DFT results

formula	space group	case	functional	remark	result	measured
Ba2Bi2O5	P21/c	Li on Bi's site	r²SCAN, against HSE06's band edges	-	acceptor CTL w.r.t. VBM 1.06 eV	-
calcite (CaCO$_{3}$)	-	(10-14)-oriented surface	r2SCAN	-	surface energy 0.53 J/m²	surface energy = 0.23 J/m² (calcite, single crystal, (10-14) face, cleavage)
C54 TiGe2	Fddd	(001) surface	r2SCAN	-	work function Φ 4.17 eV	-
MgAl$_{2}$Se$_{2}$S$_{2}$	R-3m	V$_\text{S}$	the study of a defect in DD-RSH-CAM (with r²SCAN+rVV10's lattice and size correction)	-	distance of the deepest charge transition level from the closer band edge, calculated with DD-RSH-CAM 1.86 eV; anion vacancy donor level below the conduction band minimum (DD-RSH-CAM) 2.14 eV	-
Nb2Mo2AlC3	P63/mmc	-	r2SCAN	-	density 7.33 g/cm³; decomposition energy (negative if stable) 29 meV atom⁻¹; atomization energy per atom 6.74 eV per atom; total DOS at the Fermi energy 0.48 per eV per atom	-
CdSnSbP	Cc	-	r²SCAN+rVV10	-	enthalpy of formation -0.09 eV per atom	-
BaAgTe$_{2}$ (110) surface	P4/nmm	-	r2SCAN	-	surface energy 0.35 J/m²	-
BaSi$_{6}$ON$_{8}$ (110) surface	Imm2	-	r2SCAN	may be polar	surface energy 2.50 J/m²	-
La$_{4}$Ga$_{3}$Ge	Pmm2	-	r2SCAN	the magnetic order is undecided	maximum local moment m$_{max}$ 0.17 μ_B; volume magnetization μ$_{0M}$ 0.07 T; absolute value of the spin polarization at E$_{F}$ 43 %	-
Li2CdGeO4	Pmn21	-	r²SCAN+rVV10	-	density 4.75 g/cm³; decomposition energy (negative if stable) 4 meV atom⁻¹; atomization energy per atom 4.45 eV per atom	-
MoPd3	R-3m	-	r2SCAN	-	G 55 GPa; Young's modulus 151 GPa	-
InGeSe$_{3}$	P-31m	Ag$_\text{i}$	a hydrogen-like model (on r²SCAN+rVV10's band mass)	a hydrogen-like estimate	position of the defect's donor level below E$_{CBM}$ 0.01 eV; min(E$_{T}$ − E$_{V}$, E$_{C}$ − E$_{T}$) for the deepest defect level 0.01 eV	-
Cs$_{2}$InCl$_{5}$ (001) surface	Pnma	slab: large	the study of adsorption in HSE06+D4 (starting from r²SCAN+rVV10's structures)	-	ΔE$_{ads}$(CO) at the HSE06-D4 level -0.18 eV	-
BaSn$_{3}$O$_{4}$ (0001) surface	P-3m1	-	r2SCAN	-	valence band maximum below the vacuum level 5.39 eV	-
Sc3S2	R-3m	-	r2SCAN	-	G 46 GPa; Young's modulus 118 GPa	-
Ba$_{3}$SrTa$_{2}$O$_{9}$	P-3m1	-	r2SCAN	-	density 7.16 g/cm³; decomposition energy (negative if stable) -18 meV atom⁻¹; atomization energy per atom 6.57 eV per atom	-
Na$_{16}$Pt$_{7}$SnH$_{16}$F$_{64}$	C2/m	-	r2SCAN	-	density 4.31 g/cm³; decomposition energy (negative if stable) 0 meV atom⁻¹; atomization energy per atom 3.65 eV per atom	-
B-type Gd$_{2}$O$_{3}$ (20-1) surface	-	-	r2SCAN	-	valence band maximum below the vacuum level 6.09 eV	-
CaAl$_{2}$O(BO$_{3}$)$_{2}$	R-3c	-	HSE06	-	theoretical bandgap energy 6.59 eV	-
Mo$_{3}$Zn$_{3}$N	Fd-3m	-	r²SCANh	-	magnetic moment 0.05 Bohr magnetons per atom	-
CaNb$_{2}$O$_{4}$ (010) surface	Pbcm	-	band alignment (HSE06, as a correction to r²SCAN+rVV10)	-	band-edge margin for hydrogen production at pH 7 with the HSE06 hybrid functional 4.16 eV; band-edge overpotential for oxygen evolution χ(O₂) at pH 7 (HSE06) -3.29 eV; HSE06 limiting driving force for water splitting at pH 7 on the most stable surface -3.29 eV	-
SrFeIrO$_{6}$	P312	-	r2SCAN	-	G 45 GPa; Young's modulus 119 GPa	-
corundum-type In$_{2}$O$_{3}$	R-3c	carriers: electrons	a thermal average over PBEsol's bands (fitted to HSE06's)	-	electron conductivity mass m*$_{c}$ from the HSE06 band structure 0.217 m_0	-
In$_{2}$TeO$_{6}$	P4$_{2}$/mnm	-	r2SCAN	-	G 79 GPa; Young's modulus 208 GPa	-
Mg2Rh3In	P-3m1	-	r2SCAN	-	density 8.53 g/cm³; decomposition energy (negative if stable) -4 meV atom⁻¹; atomization energy per atom 4.25 eV per atom; total DOS at the Fermi energy 0.38 per eV per atom	-
TiSb$_{2}$	I4/mcm	-	r2SCAN	-	bulk elastic modulus 94 GPa	bulk modulus = 91 GPa (CuAl2-type, resonant ultrasound spectroscopy)
Fe$_{4}$CoGa	P4/mmm	-	r2SCAN	-	maximum local moment m$_{max}$ 2.92 μ_B; volume magnetization μ$_{0M}$ 1.99 T; absolute value of the spin polarization at E$_{F}$ 43 %; lowest energy among non-FM spin configurations, referenced to FM 8 meV per magnetic atom	-
ordered Hg$_{0.25}$Zn$_{0.75}$Te (103) surface	I-42m	-	r2SCAN	-	surface energy 0.39 J/m²	-
LiAsSe$_{2}$	Cc	-	HSE06	-	theoretical minimum direct band gap 1.24 eV	optical gap = 1.06 eV (at an unstated temperature)
La$_{3}$NI$_{3}$	I4$_{1}$32	-	r²SCAN+rVV10	-	enthalpy of formation -1.53 eV per atom	-
TiRh$_{2}$Cu (221) surface	P4/mmm	-	r2SCAN	-	surface energy 2.33 J/m²	-
PtIn$_{6}$Ga$_{2}$O$_{8}$	Fm-3m	-	derived from HSE06, and from the study of doping limits (r²SCAN, against HSE06's band edges)	-	energy difference between the n-type and p-type doping limits 1.95 eV	-